Simulation summary

GGA-PBEsol run on Pt4Pd3NiSi8 [Pm], +2% biaxial strain in the (001) plane finished: electronic DOS in a window of about ±0.4 eV centered on the Fermi energy = 0.282 states/eV per atom, avg. in-plane stress (+ = tension) = 5.447 GPa
GGA-PBE run on MnP-type iron monophosphide finished: largest local spin magnetic moment μ_spin = 0.679 μB [experiment: ordered moment 0.37 μB (for Fe, 4.2 K, Fe II site)]
HSE06@PBE run on hafnium tetrachloride [P2/c, no. 13] finished: calculated band gap Eg = 5.37 eV
LDA (VWN) run on La2MgO4 [I4/mmm, no. 139], -0.8% equibiaxial strain in (001) finished: average electron effective mass = 0.56 m0
PET-OMat-S (machine-learned potential) run on PbCdPt [Imma, no. 74] finished: GH = 19.80 GPa, Young's modulus (Voigt–Reuss–Hill average) = 54.03 GPa, Poisson's ratio νH in the Hill approximation = 0.364, isotropic aggregate VP = 2.711 km/s, transverse acoustic velocity vT in polycrystalline form = 1.253 km/s, Debye temperature derived from elastic moduli = 148.7 K
GW (G0W0@PBE) run on wurtzite magnesium telluride, under 3 GPa finished: calculated minimum vertical band gap = 3.920 eV [experiment: MgTe (β, wurtzite, P63mc) at ambient pressure: band gap 3.49 eV (direct)]
GGA-PBEsol run on calcium titanate [P4mm, no. 99] (remark: doubtful; without LO-TO splitting) finished: top zone-centre optical mode = 652 cm^-1
AM05 run on Pd2CoMn [Pmmm, no. 47], [001] axis strained uniaxially by -0.5% finished: net magnetic moment μ = 1.55 μB/atom
r²SCAN run on Ga5BN4Sb2 [P3m1] finished: electronic DOS in a window of about ±0.4 eV centered on the Fermi energy = 0.117 states/eV per atom
PBE+D3(BJ) run on CuPt-ordered In0.5Ga0.5Sb, -0.8% equibiaxial strain in (0001) finished: frequency of the lowest Γ-point optical mode (negative values denote imaginary frequencies) = 51.56 cm^-1
GGA-PBE run on ZrSSe, two-dimensional (2D) nanosheet (remark: doubtful) finished: E_vac − E_CBM = 5.16 eV
GGA-PBE run on ordered Sc0.5Ga0.5N [P4/mmm, no. 123] finished: a = 3.118 Å, c = 4.444 Å, mass density = 5.486 g/cm³, mean NN distance = 2.204 Å, shortest center-to-vertex distance in the Ga coordination polyhedron = 2.204 Å, longest Ga–X distance (X = first-shell neighbor) = 2.222 Å
EAM (force field) run on FeAl [Pm-3m], +2% uniaxial strain along [001] finished: strain energy Es = 0.598 meV/atom, σ_uniaxial (tensile > 0) = 0.565 GPa
optB88-vdW run on lithium thiogallate [R3m, no. 160] finished: harmonic average of the effective mass of holes over crystal directions = 0.782 m0
r²SCAN run on zirconium nitride [P6_3/mmc, no. 194], +2.25% [11-20]/[0001] shear strain (remark: doubtful) finished: mean magnitude of the group velocity on the Fermi surface = 4.703 10⁵ m/s
revPBE run on dichromium phosphide [I4_1/amd, no. 141], fixed Mo2P cell finished: net magnetic moment μ = 2.05 μB/atom
r²SCAN run on Li3N [P6/mmm], +0.5% biaxial strain in the (0001) plane finished: volume = 11.0 Å³/atom [experiment: unstrained Li3N (P6/mmm): volume 11.36 Å³/atom (diffraction)]
Stillinger-Weber (force field) run on Zn6Se5Te [R3, no. 146] (remark: without LO-TO splitting) finished: top zone-centre optical mode = 329 cm^-1
MACE-MPA-0+D3(BJ) (machine-learned potential) run on Ti2PbBaO6 [Fm-3m, no. 225] finished: GH = 100.6 GPa, Young's modulus (Voigt–Reuss–Hill average) = 254.0 GPa, c11 = 293.4 GPa, c12 = 120.0 GPa, c44 = 111.1 GPa, Poisson's ratio νH in the Hill approximation = 0.262
r²SCAN run on PdBeF6 [R-3, no. 148], -1.2% equibiaxial strain in (0001) finished: calculated band gap Eg = 1.83 eV
GGA-PBE run on Au3InO2 [Pmma, no. 51] finished: heat of formation = -0.10 eV/atom
DFT-LDA run on chalcopyrite LiInTe2 [I-42d] finished: frequency of the lowest Γ-point optical mode (negative values denote imaginary frequencies) = 35.24 cm^-1
r²SCAN run on Cr2YNaO6 [Pmn2_1, no. 31] finished: net magnetic moment μ = 0.40 μB/atom
DFT-LDA run on ordered SnS0.5Se0.5 [R-3m, no. 166], -2% equibiaxial strain in (10-10) (remark: without LO-TO splitting) finished: top zone-centre optical mode = 191 cm^-1